crystal; symmetry; case; expt.; functional; remark; result
Tl2InI3; Cmmm; -; -; DFT-LDA; -; calculated band gap 0.82 eV
K₂Ag₂GeSe₄; Fddd; -; -; SevenNet-l3i5+D3(BJ) (machine-learned potential); -; ΔH_f -0.63 eV per atom
PHF2; P212121; at 6 GPa; -; HSE06@PBE; -; calculated band gap 3.22 eV
cubic perovskite FeBiO₃; -; -; FeBiO3 (rhombohedrally distorted perovskite, R3c): ordered moment 4.11 μB (single crystal, for Fe); GGA-PBE; -; "spin polarization ratio near the Fermi energy -50.32 %; highest spin moment of any atom 2.945 Bohr magnetons"
AlNb; P4/mmm; lattice parameters set to AlMn values; -; DFT-LDA; doubtful; mean carrier speed at the Fermi energy 6.954 10⁵ m/s
CsLi₃S₂; P-3m1; biaxially strained by +2% in the (0001) plane, cell otherwise fixed; -; HSE06@PBE; -; calculated min. direct gap 3.762 eV
W4Ag3; Fmm2; -3% uniaxial strain along [001]; -; EAM (force field); -; "strain energy per atom 11.71 meV/atom; applied uniaxial stress (σ > 0 for tension) -7.439 GPa"
L12 TaCo₃; Pm-3m; at p = 3 GPa; TaCo3 (Pm-3m) at ambient pressure: volume 12.36 Å³/atom (diffraction); GGA-PBEsol; -; cell volume per atom 11.4 Å³ per atom
Ti4Cr2CN; P-3m1; -; -; GGA-PBEsol; -; "density of states within about 0.2 eV of the Fermi energy 0.688 states/eV per atom; spin polarization ratio near the Fermi energy -7.68 %; highest spin moment of any atom 2.028 Bohr magnetons"
In₂Ga₂Se₃Te; P3m1; (0001)-plane biaxial strain: -0.8%; -; PBE+D3(BJ); -; "strain energy per atom 1.071 meV/atom; mean biaxial stress (tension positive) -0.687 GPa"
SiGe; P21/m; -1.2% biaxial strain in the (001) plane; -; CHGNet 0.3.0 (machine-learned potential); -; cell volume per atom 21.8 Å³ per atom
TlNaI2; P4/mmm; -; -; GGA-PBEsol; -; "a 4.054 angstrom; unit cell dimension c 8.174 angstrom; density 5.948 g/cm³; mean nearest-neighbor separation 3.497 angstrom"